Calculated properties

- C3H12AlN (space group R3m), +3.6% biaxial strain in the (11-20) plane, other dimensions held: HSE06+BSE exciton binding energy (lowest direct state) 2.203 eV, photon energy of the first optically allowed exciton resonance 4.559 eV, refractive index at 589 nm including excitonic effects 1.671
- Al₃Sc₉O₂ (space group P3̄m1), -2.4% [112̄0] uniaxial strain: r2SCAN unit cell dimension a 6.225 Å, cell length c 7.678 Å, density 3.389 g/cm³, avg. NN distance rNN 2.373 Å, shortest O nearest-neighbour distance 2.163 Å, maximum first-shell bond length around oxygen 2.227 Å
- CuAlSe2 (space group P63/mmc): LDA cell volume per atom 21 Å³ per atom; vs lab value: CuAlSe2 (I-42d): volume = 21.54 Å³/atom (diffraction)
- Mg2Ga2S5 (space group P-3m1), -2% biaxial strain in the (0001) plane: HSE06+D3 calculated VBM–CBM gap 2.7 eV
- Nb₃Zr₃Ge₂Si (space group P6̄2m): PBEsol near-Fermi-level density of states (DOS, window half-width ≈ 0.2 eV) 0.709 states/eV per atom
- Al₄Ni₂CuPt (space group Amm2): MACE-MPA-0 (machine-learned potential) (remark: doubtful: it relaxed to a cell whose proportions differ from the given one's by over 8%) cell volume per atom 13 Å³ per atom
- ZnAu (space group P2₁/m): r2SCAN near-Fermi-level density of states (DOS, window half-width ≈ 0.2 eV) 0.243 states/eV per atom
- CuTi₃ (space group Pm3̄m), under biaxial strain of -0.5% in the (110) plane: EAM (force field) cell volume per atom 16 Å³ per atom; vs lab value: unstrained CuTi3 (P4/mmm): volume = 15.53 Å³/atom (diffraction)
- C₄H₆N₂O₄ (space group P1̄), pressure: 1 GPa: HSE06+D3 calculated VBM–CBM gap 4.7 eV
- Sc₃BP₄ (space group R3m): r2SCAN formation energy -0.6 eV atom⁻¹
- InCs₂F₅ (space group P4/mmm): LDA (remark: doubtful: it includes the strain energy of another functional's geometry) formation energy -2.9 eV atom⁻¹
- SrB2PtO6 (space group R-3), -2.4% biaxial strain in the (0001) plane: PBEsol cell volume per atom 11 Å³ per atom
- laitakarite (Bi₄Se₃), under biaxial strain of +2% in the (101̄0) plane: CHGNet 0.3.0+D3(BJ) (machine-learned potential) E_strain -1.778 meV atom⁻¹, avg. in-plane stress (+ = tension) -0.734 GPa
- Au₂LaSi₂ (space group P4/nmm): PBEsol calculated VBM–CBM gap 0.0 eV
- Tl2PdF3Br (space group Amm2), +2.25% shear strain between [001] and [100]: B3PW91 calculated VBM–CBM gap 3.2 eV
- RbMgIrCl6 (space group P312): PET-MAD-S 1.6 (machine-learned potential) GH 10.06 GPa, Young's modulus (Voigt–Reuss–Hill average) 26.03 GPa, second-order elastic constant C11 44.07 GPa, second-order elastic constant C12 17.05 GPa, second-order elastic constant C13 12.44 GPa, second-order elastic constant C33 25.74 GPa
- Bi₂InAu₂ (space group P6₃/mmc), pressure: 8 GPa: MS-B86bl cell volume per atom 24 Å³ per atom
- CH₃Cl (space group P2₁/c): rVV10 (remark: doubtful) unit cell dimension a 4.120 Å
- Zr₂O (space group P3̄m1): mBEEF calculated VBM–CBM gap 0.0 eV
- SrCaPd2Cd4Si2 (space group C2): HSEsol calculated VBM–CBM gap 0.0 eV
- Ce2PtRh5B2 (space group I4/mmm): optPBE-vdW (remark: doubtful: it includes the strain energy of another functional's geometry) formation energy -0.7 eV atom⁻¹
- ordered Cd₀.₆Hg₀.₂Zn₀.₂S (space group R3m): SevenNet-0 (machine-learned potential) cell volume per atom 25 Å³ per atom
- Cu₃Pt₄Co (space group I4/mmm): r2SCAN net magnetization 0.0 Bohr magnetons per atom
- IrTi₂Si₂ (space group P4/mbm): optB88-vdW near-Fermi-level density of states (DOS, window half-width ≈ 0.2 eV) 0.546 states/eV per atom
- SnAgZr (space group Pnma): PET-OMAD-S (machine-learned potential) min. optical phonon freq. at Γ (imag. as negative) 53.41 1/cm
- LiZrIrSn (space group F-43m): PET-OMat-S (machine-learned potential) cell volume per atom 17 Å³ per atom
- AgRu₅Nb₄ (space group C2/m): BEEF-vdW near-Fermi-level density of states (DOS, window half-width ≈ 0.2 eV) 0.643 states/eV per atom
- HgCa₂C₃N₆ (space group C2/m): mTASK directionally averaged hole effective mass (harmonic mean) 0.912 m_e
- Li₈Pt (space group I4/mmm), under biaxial strain of -1.2% in the (001) plane: r2SCAN (remark: doubtful) unit cell dimension a 8.563 Å, cell length c 4.107 Å, shortest Pt nearest-neighbour distance 2.661 Å, maximum first-shell bond length around platinum 2.745 Å
- Sb4TeSe3Cl4 (space group P3m1), on the lattice of Sb4TeSe3Br4: HSE06+D3 conduction-band effective mass 0.27 m_e
- ZrMo2Se8 (space group P-3m1): PBEsol+DMFT largest long-lived d-shell local moment in the paramagnetic state 0.065 μ_B, largest instantaneous d-shell magnetic moment 1.756 μ_B
- TlAgPtF6 (space group P312): TASK (remark: doubtful) directionally averaged hole effective mass (harmonic mean) 7.754 m_e